Within rMS-RPBEl, Mg substituting for Ga (site 2 of 2) in Ga3AlSb4 [I222] (1 in 9) is found to have an electronic density of states near the Fermi level (within about 0.4 eV) of 0.385 states/eV per atom. Within r²SCAN, the (11-20) surface of FrKCl2 [R-3m] (4.7 Å film) is found to have a surface energy γ of 0.18 J m⁻². Within PBEsol+D3(BJ), InAu2Sb [P-6m2] is found to have an electronic density of states near the Fermi level (within about 0.4 eV) of 0.370 states/eV per atom. The (010) surface plane of YPd3Au4 [Immm] (10.3 Å film) was studied in GAM, where its electronic density of states near the Fermi level (within about 0.2 eV) equals 0.358 states/eV per atom. Within r²SCAN, B1 lead sulfide is found to have a calculated E_gap of 0.69 eV. When it is measured, the band gap is 0.41 eV (cubic, 298 K). Within PBEsol, the (11-20) surface plane of CoNi2InSb [P-6m2] (4.1 Å film) is found to have a calculated E_gap of 0.00 eV. A (11-20) film of MgCN2 (about 8 Å thick) was studied in HSE06, where its calculated min. direct gap equals 4.533 eV. Within CHGNet 0.3.0 (machine-learned potential), Ni [Fm-3m] is found to have an average volume per atom of 10.8 Å3/atom. Experiment gives it a volume of 10.94 Å³/atom (diffraction). MnCr3Al4B4 [Cm] was studied in TM, where its calculated E_gap equals 0.00 eV. The (010) surface plane of Al6PAs5 [Cm] (18.0 Å film) was studied in PET-OMAD-S (machine-learned potential), where its surface energy γ equals 0.78 J m⁻². Within r²SCAN, MgCdTe2 [I-42d] is found to have an average volume per atom of 34.5 Å3/atom. Sc7RuN8 [P4/mmm] (far pair) was studied in LDA, where its electronic density of states near the Fermi level (within about 0.4 eV) equals 0.268 states/eV per atom. O substituting for F in KBrF4 [I4/mcm] (1 in 16) was studied in PBEsol+SOC, where its total magnetic moment per cell equals 0.998 μB, its maximum spin magnetic moment on a single atom equals 0.370 μB and its largest orbital moment magnitude on any atom equals 0.000 μB. Within PBEsol, a slab cut parallel to the (100) plane of Ta3V2C5 (about 9 Å thick ({211} on the underlying cubic axes), with W for the outermost Ta) is found to have an electronic density of states near the Fermi level (within about 0.2 eV) of 0.441 states/eV per atom. Ba2Zn3In4Sn [P-4m2] was studied in r2SCAN+SOC, where its E_f equals -0.42 eV/atom. TaNb3C2 [Pmc21] was studied in PET-OMat-S (machine-learned potential), where its aggregate shear-wave velocity V_S equals 3.317 km/s and its Debye temperature (elastic) equals 456.0 K.